Relaxed structures from a DFT study of Ni on Hf's site in HfO2 (P42/nmc)

They can include metastable forms and reference structures, such as a clean host or a free molecule. Learned potentials proposed many of the starting structures, and made any amorphous part.

A periodic cell (Hf47NiO96, charge +1, atomic moments summing to 1 μB), relaxed in r2SCAN:
144
Lattice="0 -7.1528 10.4038 7.1528 -10.7293 0 7.1528 10.7293 0" pbc="T T T"
O 4.499 -2.707 0.241
O 0.91 0.892 0.184
O 4.463 -6.263 0.312
O 7.997 -6.275 0.265
O 8.01 -2.668 0.273
O 11.655 -2.695 0.288
O 4.515 0.94 0.346
O 8.067 0.868 0.305
O 11.607 0.876 0.292
O 4.521 4.466 0.276
O 8.093 4.479 0.314
O 8.058 8.083 0.297
Hf 4.522 -0.922 1.185
Hf 7.989 -8.103 1.273
Hf 4.446 -4.474 1.307
Hf 7.974 -4.505 1.264
Hf 11.589 -4.498 1.287
Hf 8.005 -0.903 1.32
Hf 11.543 -0.915 1.284
Hf 0.776 -0.827 1.291
Hf 7.97 2.664 1.319
Hf 11.589 2.656 1.299
Hf 7.983 6.289 1.305
Hf 4.345 2.703 1.378
O 9.706 -7.637 2.209
O 2.684 -0.853 2.245
O 6.228 -7.92 2.324
O 2.641 -4.418 2.345
O 9.789 -4.369 2.273
O 6.216 -4.312 2.272
O 13.349 -0.881 2.323
O 9.79 -0.782 2.311
O 6.179 -0.723 2.327
O 6.188 2.695 2.322
O 9.805 2.718 2.328
O 6.21 6.364 2.317
O 8.005 -9.775 2.727
O 4.437 -2.633 2.825
O 4.433 -6.18 2.925
O 7.94 -5.998 2.933
O 0.874 -2.64 2.88
O 11.561 -2.584 2.897
O 7.988 -2.529 2.897
O 7.987 0.979 2.94
O 11.628 0.964 2.894
O 7.989 4.496 2.879
O 4.465 4.597 2.918
O 4.24 1.203 3.007
O 2.701 -0.751 3.7
Hf 6.307 -9.853 3.813
Hf 9.75 -6.212 3.822
Hf 13.359 -2.641 3.849
Hf 2.614 -6.362 3.861
Hf 2.666 -2.908 3.875
Hf 6.194 -2.675 3.875
Hf 9.771 -2.695 3.888
Hf 6.103 0.916 3.876
Hf 9.794 0.884 3.898
Hf 6.203 -6.303 3.952
Hf 6.228 4.494 3.963
Ni 2.756 1.037 4.208
O 6.42 -11.592 4.93
O 6.457 -8.14 4.903
O 9.938 -7.959 4.893
O 2.749 -4.629 4.945
O 6.144 -4.42 4.899
O 9.892 -4.441 4.923
O 13.604 -4.379 4.898
O 6.235 -0.892 4.947
O 9.845 -0.914 4.923
O 6.219 2.654 4.937
O 9.86 2.669 4.949
O 4.288 -2.609 5.448
O 4.49 -9.852 5.494
O 8.429 -9.913 5.451
O 4.639 -6.341 5.546
O 8.068 -6.241 5.494
O 11.787 -6.195 5.533
O 8.055 -2.708 5.485
O 11.726 -2.657 5.489
O 1.245 -2.603 5.498
O 4.412 0.828 5.517
O 8.105 0.883 5.522
O 8.021 4.435 5.478
Hf 8.095 -8.066 6.459
Hf 11.652 -8.022 6.474
Hf 0.925 -4.477 6.471
Hf 4.5 -4.489 6.463
Hf 8.084 -4.47 6.536
Hf 11.628 -4.425 6.533
Hf 8.104 -0.91 6.476
Hf 11.599 -0.883 6.508
Hf 8.064 2.661 6.521
Hf 7.993 -11.631 6.565
Hf 4.484 -8.105 6.56
Hf 4.628 -0.909 6.591
O 9.886 -11.62 7.345
O 6.209 -11.615 7.54
O 6.309 -8.108 7.504
O 9.871 -8.113 7.505
O 6.277 -4.496 7.505
O 9.856 -4.523 7.528
O 2.718 -4.42 7.51
O 13.441 -4.448 7.51
O 9.844 -0.884 7.541
O 6.276 2.692 7.534
O 2.694 -8.01 7.555
O 6.381 -0.906 7.577
O 0.922 -6.207 8.042
O 8.045 -13.356 8.074
O 8.056 -9.912 8.057
O 4.461 -9.802 8.092
O 4.494 -6.259 8.122
O 8.074 -6.308 8.093
O 11.63 -6.287 8.095
O 8.092 -2.744 8.099
O 11.61 -2.717 8.108
O 4.541 -2.647 8.077
O 4.54 0.829 8.105
O 8.077 0.951 8.114
Hf 9.871 -9.848 9.047
Hf 2.717 -2.715 9.049
Hf 6.264 -13.438 9.12
Hf 6.273 -9.851 9.096
Hf 2.688 -9.828 9.136
Hf 2.691 -6.261 9.095
Hf 9.855 -6.273 9.121
Hf 13.433 -6.264 9.057
Hf 6.291 -6.236 9.103
Hf 6.314 -2.688 9.136
Hf 6.307 0.899 9.142
Hf 9.844 -2.691 9.163
O 9.851 -11.644 10.037
O 6.233 -15.233 10.119
O 6.262 -11.642 10.107
O 9.863 -8.089 10.112
O 6.215 -8.046 10.122
O 13.446 -8.027 10.14
O 2.705 -4.474 10.096
O 6.386 -4.472 10.104
O 9.861 -4.492 10.13
O 6.326 -0.897 10.146
O 9.843 -0.881 10.141
O 2.746 -8.034 10.177

A periodic cell (Hf47NiO96, charge +3, atomic moments summing to 1 μB), relaxed in r2SCAN:
144
Lattice="0 -7.1528 10.4038 7.1528 -10.7293 0 7.1528 10.7293 0" pbc="T T T"
O 4.562 -2.89 0.229
O 8.222 -6.403 0.295
O 4.467 -6.32 0.315
O 8.046 -2.724 0.347
O 11.657 -2.693 0.278
O 7.965 0.841 0.339
O 1.022 0.869 0.295
O 11.621 0.854 0.29
O 8.023 4.408 0.345
O 4.536 4.534 0.258
O 8.09 8.06 0.299
O 4.615 0.805 0.383
Hf 4.587 -1.09 1.147
Hf 8.062 -4.594 1.234
Hf 4.582 2.687 1.153
Hf 11.651 -4.458 1.341
Hf 0.829 -0.904 1.327
Hf 11.595 -0.928 1.31
Hf 11.576 2.617 1.318
Hf 8.029 6.25 1.272
Hf 7.915 -8.134 1.366
Hf 4.496 -4.59 1.407
Hf 8.026 -0.938 1.371
Hf 8.009 2.614 1.373
O 9.875 -7.861 2.286
O 6.317 -4.538 2.347
O 9.818 -4.431 2.325
O 9.848 -0.918 2.339
O 2.765 -0.84 2.26
O 6.182 -7.986 2.371
O 2.641 -4.474 2.381
O 13.396 -0.887 2.356
O 6.118 -0.672 2.441
O 6.196 2.388 2.38
O 9.836 2.678 2.374
O 6.285 6.324 2.358
O 4.496 -2.737 2.792
O 3.5 1.714 2.779
O 8.035 -9.733 2.873
O 8.08 -6.305 2.908
O 11.62 -2.668 2.913
O 0.915 -2.607 2.884
O 7.976 -2.522 2.944
O 11.653 0.887 2.892
O 7.978 4.358 2.924
O 4.531 4.535 2.887
O 4.443 -6.209 2.961
O 8.139 0.855 2.952
O 2.796 -0.718 3.717
Hf 6.296 -9.855 3.914
Hf 2.628 -6.367 3.924
Hf 9.879 -6.173 3.9
Hf 2.697 -2.901 3.881
Hf 6.205 -2.662 3.925
Hf 9.798 -2.663 3.911
Hf 13.406 -2.648 3.889
Hf 9.921 0.88 3.942
Hf 6.273 -6.262 3.966
Hf 6.434 0.887 4.044
Hf 6.246 4.526 4.004
Ni 9.623 -9.637 4.201
O 6.141 -4.401 4.945
O 9.921 -4.436 4.943
O 6.38 -11.615 4.986
O 6.445 -8.114 4.954
O 9.746 -7.955 4.95
O 2.759 -4.602 4.964
O 13.542 -4.401 4.955
O 6.302 -0.952 5.038
O 9.85 -0.891 4.968
O 9.819 2.638 4.992
O 6.285 2.704 4.967
O 4.288 -2.584 5.426
O 4.487 0.851 5.386
O 8.32 -9.932 5.518
O 4.514 -9.837 5.491
O 11.667 -6.254 5.505
O 7.987 -6.177 5.516
O 8.111 -2.716 5.523
O 11.699 -2.661 5.52
O 1.2 -2.616 5.479
O 7.976 0.877 5.526
O 8.071 4.473 5.533
O 4.609 -6.33 5.556
Hf 11.646 -8.099 6.468
Hf 8.074 -8.001 6.497
Hf 4.501 -4.472 6.491
Hf 0.955 -4.442 6.509
Hf 8.096 -0.94 6.541
Hf 11.612 -0.882 6.519
Hf 7.987 -11.661 6.616
Hf 4.515 -8.071 6.606
Hf 8.052 -4.454 6.586
Hf 11.618 -4.448 6.554
Hf 4.617 -0.878 6.57
Hf 8.072 2.698 6.569
O 9.89 -11.603 7.291
O 9.879 -8.097 7.53
O 13.461 -4.473 7.546
O 2.719 -4.446 7.534
O 6.2 -11.675 7.6
O 6.312 -8.09 7.575
O 2.712 -8.041 7.581
O 6.271 -4.488 7.565
O 9.836 -4.509 7.565
O 6.352 -0.895 7.617
O 9.868 -0.9 7.572
O 6.253 2.682 7.555
O 8.068 -13.387 8.087
O 8.053 -9.946 8.106
O 4.49 -9.841 8.096
O 0.931 -6.289 8.115
O 8.075 -6.322 8.117
O 11.641 -6.237 8.102
O 11.614 -2.78 8.134
O 8.077 -2.704 8.124
O 4.531 -2.648 8.054
O 4.525 0.851 8.069
O 8.087 0.924 8.11
O 4.506 -6.308 8.15
Hf 6.263 -13.511 9.098
Hf 6.285 -9.97 9.136
Hf 2.703 -9.915 9.128
Hf 9.858 -9.847 9.079
Hf 9.868 -6.306 9.116
Hf 13.43 -6.295 9.081
Hf 2.736 -2.763 9.097
Hf 6.286 -2.67 9.138
Hf 6.306 0.893 9.13
Hf 2.716 -6.34 9.151
Hf 6.288 -6.328 9.163
Hf 9.839 -2.754 9.174
O 9.829 -11.65 10.033
O 9.824 -8.083 10.149
O 2.945 -4.536 10.079
O 6.313 -15.267 10.187
O 6.405 -11.768 10.153
O 6.255 -8.17 10.178
O 2.832 -8.134 10.203
O 13.487 -8.041 10.169
O 6.238 -4.479 10.154
O 9.81 -4.541 10.182
O 9.779 -0.957 10.169
O 6.341 -0.881 10.17

A periodic cell (Hf47NiO96, charge +6, atomic moments summing to 1.7 μB), relaxed in r2SCAN with forces of up to 0.11 eV/Å left:
144
Lattice="0 -7.1528 10.4038 7.1528 -10.7293 0 7.1528 10.7293 0" pbc="T T T"
O 4.574 4.633 0.125
O 8.091 -6.272 0.199
O 4.493 -2.824 0.202
O 11.698 -2.628 0.244
O 7.936 0.869 0.246
O 11.69 0.855 0.208
O 8.15 7.958 0.21
O 4.548 -6.368 0.284
O 7.991 -2.678 0.303
O 8.011 4.414 0.286
O 4.472 0.879 0.355
O 1.184 0.892 0.565
Hf 4.672 2.834 0.984
Hf 4.527 -1.034 1.123
Hf 8.059 -4.506 1.2
Hf 0.861 -1.028 1.191
Hf 7.943 -7.998 1.284
Hf 4.514 -4.585 1.321
Hf 11.603 -4.402 1.268
Hf 8.01 -0.905 1.312
Hf 11.617 -0.885 1.32
Hf 8.045 2.633 1.295
Hf 11.588 2.602 1.288
Hf 7.986 6.208 1.274
O 3.035 2.327 2.243
O 6.207 -8.115 2.311
O 6.351 -4.649 2.321
O 9.807 -4.324 2.348
O 9.825 -0.947 2.292
O 2.689 -0.78 2.345
O 13.502 -0.671 2.332
O 6.203 2.449 2.269
O 6.205 6.192 2.329
O 2.644 -4.524 2.369
O 6.085 -0.611 2.379
O 9.831 2.696 2.361
O 8.209 -6.437 2.796
O 0.869 -2.681 2.781
O 4.479 -2.735 2.763
O 11.547 0.873 2.831
O 4.368 4.417 2.758
O 4.466 -6.257 2.906
O 11.688 -2.552 2.878
O 7.913 -2.47 2.901
O 8.131 0.881 2.861
O 7.956 4.355 2.911
O 3.61 1.432 3.027
O 8.165 -9.386 3.3
Hf 2.639 -6.353 3.821
Hf 9.786 -2.535 3.821
O 2.602 -0.767 3.795
Hf 6.15 -9.85 3.876
Hf 6.299 -6.184 3.905
Hf 2.672 -2.962 3.868
Hf 6.17 -2.557 3.944
Hf 13.44 -2.63 3.931
Hf 6.409 0.934 3.89
Hf 9.848 0.983 3.942
Hf 6.166 4.514 3.936
Hf 9.844 -6.026 3.954
Ni 9.619 -9.677 4.395
O 6.651 -8.107 4.824
O 5.88 2.64 4.827
O 9.749 -7.923 4.95
O 13.431 -4.399 4.919
O 6.136 -4.346 4.884
O 9.835 -4.27 4.941
O 6.416 -11.567 4.972
O 2.689 -4.676 4.975
O 6.091 -0.792 4.991
O 9.832 -0.79 4.953
O 9.831 2.72 5.038
O 4.587 -9.742 5.417
O 8.052 -6.084 5.421
O 11.535 -6.149 5.429
O 1.1 -2.666 5.419
O 4.216 -2.611 5.391
O 7.925 0.99 5.427
O 4.75 -6.353 5.508
O 7.964 -2.558 5.464
O 11.704 -2.574 5.492
O 3.999 0.802 5.463
O 7.822 4.415 5.544
O 8.436 -9.912 5.746
Hf 11.559 -8.01 6.428
Hf 8.062 -7.906 6.473
Hf 0.901 -4.486 6.517
Hf 4.493 -4.484 6.485
Hf 11.597 -4.355 6.513
Hf 8.049 -4.325 6.498
Hf 8.078 -0.811 6.522
Hf 11.596 -0.807 6.497
Hf 7.933 -11.7 6.63
Hf 4.422 -8.014 6.642
Hf 4.525 -0.916 6.574
Hf 8.08 2.724 6.64
O 9.827 -11.772 7.402
O 6.282 -8.053 7.495
O 6.282 -4.497 7.48
O 9.807 -4.485 7.538
O 13.391 -4.538 7.53
O 2.682 -4.438 7.532
O 9.85 -0.848 7.54
O 6.207 2.68 7.488
O 6.155 -11.673 7.597
O 9.809 -8.105 7.561
O 6.307 -0.891 7.566
O 2.676 -8.016 7.653
O 7.986 -13.432 8.029
O 4.461 -9.806 8.04
O 8.054 -6.322 8.036
O 11.564 -6.315 8.006
O 4.532 -2.685 7.98
O 4.47 0.818 8.034
O 8.062 0.913 8.043
O 8.016 -10.016 8.146
O 4.454 -6.256 8.117
O 11.596 -2.775 8.102
O 8.087 -2.659 8.057
O 0.912 -6.284 8.207
Hf 13.321 -6.28 9.012
Hf 2.687 -2.655 8.987
Hf 6.231 -13.48 9.124
Hf 2.69 -9.946 9.134
Hf 6.233 -9.929 9.111
Hf 9.814 -9.795 9.066
Hf 6.286 -6.302 9.064
Hf 9.813 -6.31 9.066
Hf 9.83 -2.774 9.128
Hf 6.293 -2.598 9.053
Hf 6.255 0.903 9.059
Hf 2.706 -6.26 9.253
O 6.231 -4.449 10.028
O 6.422 -15.287 10.142
O 9.836 -11.595 10.083
O 6.169 -8.108 10.126
O 2.822 -4.381 10.15
O 6.355 -0.842 10.127
O 6.451 2.691 10.105
O 6.277 -11.696 10.157
O 2.743 -8.13 10.233
O 9.797 -8.051 10.157
O 9.814 -4.547 10.176
O 9.882 -1.009 10.154

A periodic cell (Hf19NiO40, charge -2, atomic moments summing to 2 μB), relaxed in r2SCAN with forces of up to 0.12 eV/Å left:
60
Lattice="3.5764 7.1528 -5.2019 3.5764 7.1528 5.2019 7.1528 -3.5764 -5.2019" pbc="T T T"
O 9.82 2.701 -8.1
O 8.03 4.456 -7.484
Hf 9.958 4.458 -6.588
Hf 6.293 4.428 -6.425
O 6.301 2.602 -5.524
O 9.807 2.703 -5.526
O 9.832 6.224 -5.547
O 6.286 6.288 -5.53
O 13.449 9.744 -5.493
O 4.565 4.44 -4.916
O 7.953 4.455 -4.856
O 8.096 8.043 -4.939
O 11.515 8.043 -4.87
O 8.15 0.86 -4.849
Hf 8.059 -0.958 -3.916
Hf 4.384 2.664 -3.925
Hf 8.01 2.657 -3.877
Hf 4.443 6.241 -3.91
Hf 11.556 6.229 -3.943
Hf 7.955 6.271 -3.914
Hf 7.991 9.804 -3.908
Hf 11.579 9.806 -3.866
O 6.204 5.927 -2.996
O 6.239 10.121 -2.992
O 6.268 -0.947 -2.93
O 2.603 2.579 -2.92
O 9.837 2.646 -2.923
O 6.191 2.684 -2.921
O 9.757 6.295 -2.935
O 9.775 9.777 -2.893
O 4.576 8.026 -2.378
O 7.86 8.024 -2.368
O 4.468 0.882 -2.329
O 7.989 0.978 -2.253
O 4.326 4.374 -2.315
O 11.57 8.042 -2.281
O 8.119 11.677 -2.308
O 8.043 4.358 -2.248
Hf 2.637 0.869 -1.399
Hf 6.156 4.479 -1.394
Hf 9.637 8.007 -1.392
Hf 6.276 11.563 -1.382
Hf 6.227 0.923 -1.266
Hf 9.797 4.392 -1.259
Hf 2.576 4.456 -1.23
Ni 6.23 8.017 -1.035
O 2.664 2.603 -0.321
O 6.256 2.726 -0.287
O 6.279 6.137 -0.274
O 9.848 6.252 -0.346
O 6.252 9.893 -0.274
O 0.857 0.851 0.247
O 4.383 4.444 0.274
O 4.416 8.021 0.269
O 8.088 8.022 0.275
O 8.196 4.421 0.352
Hf 4.469 6.224 1.267
Hf 8.029 6.231 1.265
O 6.254 6.338 2.274
O 4.398 8.037 2.865

A periodic cell (Hf19NiO40, charge +6, net moment 2 μB), relaxed in HSE06 with forces of up to 0.27 eV/Å left:
60
Lattice="3.5764 7.1528 -5.2019 3.5764 7.1528 5.2019 7.1528 -3.5764 -5.2019" pbc="T T T"
O 10.051 2.865 -7.947
O 9.856 6.091 -7.924
O 7.981 4.362 -7.633
Hf 6.138 4.4 -6.548
Hf 9.697 4.374 -6.493
O 6.111 2.593 -5.392
O 6.297 6.185 -5.406
O 9.948 2.678 -5.293
O 9.963 6.094 -5.306
O 13.417 9.983 -5.313
O 4.397 4.432 -5.103
O 8.034 4.358 -5.112
O 8.08 0.93 -5.047
O 11.69 8.062 -4.954
O 8.165 8.015 -4.91
Hf 8.147 6.142 -4.071
Hf 4.501 6.163 -4.043
Hf 7.956 -0.831 -3.946
Hf 4.476 2.593 -3.885
Hf 8.075 2.665 -3.923
Hf 11.699 9.877 -3.884
Hf 11.707 6.263 -3.793
O 6.296 6.485 -2.888
O 6.756 9.307 -2.892
O 6.351 2.567 -2.789
O 9.82 9.675 -2.81
O 2.744 2.626 -2.705
O 9.747 6.519 -2.723
O 9.724 2.681 -2.648
O 4.573 4.428 -2.548
O 8.063 4.564 -2.541
O 7.904 11.499 -2.51
O 8.181 0.608 -2.392
O 11.842 8.161 -2.399
O 4.539 0.799 -2.313
O 7.328 8.563 -2.033
O 4.687 8.441 -1.843
O 6.189 6.422 -1.486
Hf 6.341 4.283 -1.427
Hf 6.349 0.742 -1.254
Hf 2.889 4.531 -1.323
Hf 9.71 4.611 -1.29
Hf 10.121 8.081 -1.31
Hf 2.712 0.961 -1.191
Hf 6.218 11.763 -1.168
Ni 6.125 8.149 -0.737
O 6.382 2.612 -0.246
O 2.884 2.83 -0.122
O 9.894 6.325 -0.087
O 6.184 9.847 -0.135
O 7.908 4.601 0.137
O 4.826 4.681 0.088
O 7.621 7.877 0.306
O 1.136 0.934 0.463
O 4.907 7.922 0.57
Hf 4.74 2.85 1.016
Hf 4.343 6.212 1.505
Hf 8.056 6.213 1.482
O 6.202 6.14 2.386
O 4.392 8.126 3.01

A periodic cell (Hf19NiO40, charge +5, net moment 1 μB), relaxed in HSE06 with forces of up to 0.22 eV/Å left:
60
Lattice="3.5764 7.1528 -5.2019 3.5764 7.1528 5.2019 7.1528 -3.5764 -5.2019" pbc="T T T"
O 9.982 2.814 -7.974
O 9.807 6.141 -7.895
O 8.016 4.39 -7.597
Hf 6.2 4.402 -6.525
Hf 9.843 4.377 -6.484
O 6.138 2.589 -5.403
O 6.315 6.183 -5.409
O 9.949 2.634 -5.307
O 9.956 6.12 -5.279
O 13.43 10.002 -5.316
O 6.297 -0.858 -5.242
O 8.069 4.34 -5.074
O 8.088 0.853 -4.962
O 4.393 4.446 -5.046
O 8.19 8.001 -4.877
O 11.703 8.093 -4.904
Hf 8.161 6.118 -4.057
Hf 4.502 6.21 -3.99
Hf 4.47 2.589 -3.914
Hf 8.086 2.635 -3.906
Hf 11.697 9.906 -3.853
Hf 7.946 -0.914 -3.776
Hf 11.7 6.274 -3.824
O 6.622 9.437 -2.98
O 6.334 6.433 -2.903
O 2.744 2.611 -2.781
O 6.33 2.603 -2.817
O 9.851 9.661 -2.801
O 9.755 2.649 -2.661
O 9.734 6.509 -2.686
O 4.57 4.46 -2.509
O 8.094 4.529 -2.501
O 7.954 11.507 -2.466
O 8.148 0.663 -2.337
O 4.538 0.829 -2.314
O 11.828 8.087 -2.347
O 7.19 8.636 -2.158
O 4.614 8.371 -1.987
O 6.256 6.423 -1.496
Hf 6.344 4.283 -1.424
Hf 2.883 4.51 -1.328
Hf 9.741 4.614 -1.266
Hf 6.323 0.75 -1.223
Hf 2.709 0.952 -1.222
Hf 10.142 8.033 -1.247
Hf 6.227 11.776 -1.148
Ni 6.037 8.166 -0.837
O 6.368 2.612 -0.257
O 3.006 2.799 -0.23
O 6.116 9.853 -0.204
O 4.878 4.684 0.138
O 7.891 4.593 0.172
O 7.612 7.907 0.261
O 1.141 0.949 0.4
O 4.801 7.915 0.459
Hf 4.757 2.842 1.04
Hf 4.362 6.209 1.5
Hf 8.05 6.246 1.456
O 6.213 6.201 2.384
O 4.392 8.133 2.963

A periodic cell (Hf19NiO40, charge +2), relaxed in HSE06 with forces of up to 0.19 eV/Å left:
60
Lattice="3.5764 7.1528 -5.2019 3.5764 7.1528 5.2019 7.1528 -3.5764 -5.2019" pbc="T T T"
O 9.941 2.874 -8.052
O 8.111 4.493 -7.504
Hf 6.345 4.4 -6.463
Hf 10.088 4.388 -6.548
Hf 9.866 7.891 -6.341
O 6.13 2.606 -5.383
O 9.995 2.661 -5.403
O 6.265 6.218 -5.419
O 13.368 9.933 -5.408
O 9.951 6.07 -5.315
O 8.083 0.885 -4.959
O 8.006 4.353 -4.936
O 4.337 4.457 -4.932
O 11.719 8 -4.883
O 8.185 7.941 -4.794
Hf 4.434 6.237 -4.008
Hf 4.434 2.672 -3.919
Hf 8.151 6.094 -3.925
Hf 11.694 6.196 -3.895
Hf 11.648 9.846 -3.882
Hf 8.151 -0.866 -3.813
Hf 8.013 2.604 -3.832
Hf 8.065 9.791 -3.844
Hf 4.592 -0.933 -3.729
O 6.326 10.35 -3.014
O 6.285 6.269 -2.912
O 2.693 2.575 -2.829
O 9.787 2.613 -2.799
O 6.218 2.758 -2.832
O 9.836 6.384 -2.773
O 9.871 9.819 -2.791
O 6.38 -1.009 -2.737
O 4.436 4.468 -2.36
O 4.572 0.806 -2.261
O 7.955 0.947 -2.29
O 8.083 4.483 -2.347
O 11.71 8.123 -2.323
O 8.15 11.769 -2.252
O 4.826 8.311 -2.189
O 7.84 8.358 -2.118
O 6.303 6.371 -1.5
Hf 2.679 0.852 -1.338
Hf 6.246 4.224 -1.311
Hf 9.824 8.062 -1.341
Hf 6.264 11.657 -1.332
Hf 2.714 4.446 -1.239
Hf 9.802 4.572 -1.223
Ni 6.307 8.147 -0.97
O 2.881 2.646 -0.274
O 6.25 9.813 -0.303
O 6.354 2.549 -0.188
O 9.743 6.332 -0.148
O 4.841 7.9 0.244
O 0.935 0.95 0.279
O 4.776 4.519 0.286
O 7.852 4.56 0.273
O 7.658 7.929 0.331
Hf 4.413 6.173 1.446
O 6.294 6.342 2.286
O 4.396 8.048 2.861

A periodic cell (Hf19NiO40), relaxed in HSE06 with forces of up to 0.16 eV/Å left:
60
Lattice="3.5764 7.1528 -5.2019 3.5764 7.1528 5.2019 7.1528 -3.5764 -5.2019" pbc="T T T"
O 9.889 2.647 -8.152
O 8.064 4.393 -7.548
Hf 6.216 4.419 -6.653
Hf 9.812 4.596 -6.351
O 9.736 2.648 -5.544
O 6.364 2.716 -5.547
O 6.174 6.135 -5.506
O 13.498 9.822 -5.531
O 9.748 6.45 -5.374
O 4.371 4.313 -5.029
O 11.765 8.039 -4.959
O 7.982 0.817 -4.909
O 8.122 4.544 -4.904
O 7.853 8.073 -4.796
Hf 8.048 2.679 -4.045
Hf 4.454 6.13 -4.039
Hf 8.068 9.964 -4.039
Hf 4.519 2.583 -3.888
Hf 11.615 6.289 -3.882
Hf 11.628 9.837 -3.869
Hf 7.995 -0.958 -3.793
Hf 8.099 6.321 -3.793
O 2.694 2.786 -2.954
O 9.787 9.873 -2.955
O 6.334 2.556 -2.926
O 9.76 2.803 -2.921
O 6.174 6.513 -2.86
O 6.345 9.581 -2.865
O 6.202 -0.908 -2.77
O 9.895 6.272 -2.769
O 4.583 4.487 -2.449
O 7.939 11.604 -2.448
O 8.129 0.735 -2.336
O 7.968 4.63 -2.334
O 11.611 8.125 -2.349
O 4.416 0.922 -2.244
O 8.058 7.843 -2.097
O 4.465 8.257 -2.092
Ni 6.261 8.05 -1.708
Hf 6.304 0.961 -1.393
Hf 9.793 4.404 -1.391
Hf 2.726 4.52 -1.449
Hf 6.246 4.715 -1.241
Hf 9.862 7.92 -1.15
Hf 6.275 11.388 -1.245
Hf 2.682 0.892 -1.121
O 6.224 6.619 -0.394
O 6.297 9.48 -0.399
O 6.172 2.697 -0.335
O 2.777 2.802 -0.309
O 9.928 6.067 -0.173
O 7.905 4.482 0.245
O 4.573 4.63 0.173
O 1.094 0.866 0.411
O 8.461 7.983 0.462
O 4.06 8.111 0.465
Hf 8.057 6.232 1.322
Hf 4.424 6.358 1.319
O 6.249 6.154 2.251
O 4.526 8.013 2.961

A periodic cell (Hf19NiO40, charge -1, net moment 3 μB), relaxed in HSE06 with forces of up to 0.14 eV/Å left:
60
Lattice="3.5764 7.1528 -5.2019 3.5764 7.1528 5.2019 7.1528 -3.5764 -5.2019" pbc="T T T"
O 9.87 2.761 -8.079
O 8.044 4.422 -7.54
Hf 6.306 4.47 -6.513
Hf 9.911 4.473 -6.493
O 9.787 2.633 -5.489
O 6.314 2.728 -5.49
O 6.245 6.236 -5.494
O 9.835 6.316 -5.497
O 13.404 9.841 -5.468
O 7.988 0.87 -4.93
O 4.368 4.434 -4.927
O 8.112 4.492 -4.931
O 11.711 8.032 -4.932
O 7.991 8.052 -4.908
Hf 8.067 -0.903 -3.884
Hf 4.46 2.668 -3.882
Hf 8.047 2.68 -3.919
Hf 4.483 6.234 -3.911
Hf 11.6 6.242 -3.933
Hf 8.029 6.263 -3.879
Hf 11.624 9.832 -3.885
Hf 8.036 9.857 -3.911
O 6.275 -1 -2.881
O 2.649 2.622 -2.897
O 9.835 2.619 -2.879
O 6.26 2.747 -2.879
O 6.245 6.009 -2.944
O 9.822 6.364 -2.883
O 9.802 9.754 -2.877
O 6.274 10.084 -2.945
O 4.493 0.914 -2.309
O 8.001 0.907 -2.321
O 4.41 4.421 -2.308
O 8.098 4.457 -2.322
O 7.892 8.029 -2.287
O 4.63 8.061 -2.289
O 11.63 8.095 -2.338
O 8.111 11.67 -2.309
Hf 2.683 0.893 -1.302
Hf 6.261 0.936 -1.298
Hf 9.838 4.426 -1.298
Hf 2.636 4.466 -1.311
Hf 6.253 4.541 -1.318
Ni 6.26 8.044 -1.3
Hf 9.763 8.04 -1.29
Hf 6.27 11.548 -1.318
O 2.704 2.701 -0.293
O 6.274 2.672 -0.266
O 9.844 6.197 -0.295
O 6.279 6.413 -0.313
O 6.245 9.677 -0.314
O 0.955 0.884 0.294
O 4.579 4.504 0.275
O 7.965 4.48 0.27
O 4.227 8.034 0.34
O 8.298 8.057 0.342
Hf 4.484 6.269 1.321
Hf 8.074 6.271 1.265
O 6.297 6.319 2.305
O 4.452 8.024 2.892

A periodic cell (Hf19NiO40, charge -2, net moment 2 μB), relaxed in HSE06 with forces of up to 0.19 eV/Å left:
60
Lattice="3.5764 7.1528 -5.2019 3.5764 7.1528 5.2019 7.1528 -3.5764 -5.2019" pbc="T T T"
O 9.838 2.577 -8.117
O 8.139 4.505 -7.532
Hf 6.338 4.433 -6.542
Hf 9.895 4.487 -6.419
O 9.756 2.623 -5.534
O 6.369 2.679 -5.539
O 9.785 6.33 -5.479
O 13.417 9.783 -5.505
O 6.268 6.186 -5.448
O 8.044 0.826 -4.901
O 4.434 4.393 -4.885
O 8.084 4.474 -4.898
O 7.971 8.042 -4.892
O 11.68 7.987 -4.926
Hf 8.066 -0.98 -3.881
Hf 4.457 2.592 -3.889
Hf 8.072 2.647 -3.93
Hf 4.5 6.193 -3.86
Hf 11.655 6.203 -3.897
Hf 8.081 6.258 -3.871
Hf 8.075 9.816 -3.868
Hf 11.652 9.791 -3.938
O 6.289 -0.801 -2.87
O 6.273 2.591 -2.93
O 9.869 2.783 -2.939
O 6.285 6.211 -2.853
O 9.861 6.172 -2.856
O 6.284 9.87 -2.86
O 9.883 9.983 -2.936
O 2.685 2.73 -2.846
O 4.441 0.919 -2.289
O 8.127 0.936 -2.298
O 8.027 4.443 -2.295
O 4.506 4.466 -2.275
O 4.416 8.039 -2.343
O 11.581 8.043 -2.333
O 8.165 8.065 -2.343
O 8.053 11.636 -2.273
Ni 6.289 8.017 -1.555
Hf 6.301 0.929 -1.377
Hf 9.85 4.364 -1.372
Hf 2.654 4.44 -1.334
Hf 2.708 0.847 -1.199
Hf 6.271 4.594 -1.215
Hf 9.827 7.945 -1.207
Hf 6.298 11.424 -1.208
O 2.696 2.68 -0.255
O 6.275 2.665 -0.302
O 9.929 6.115 -0.269
O 6.282 6.361 -0.206
O 6.281 9.649 -0.215
O 0.994 0.816 0.301
O 4.524 4.48 0.312
O 8.03 4.457 0.28
O 4.187 8.028 0.383
O 8.377 7.994 0.386
Hf 8.063 6.232 1.308
Hf 4.535 6.27 1.313
O 6.3 6.222 2.372
O 4.552 8.03 2.906
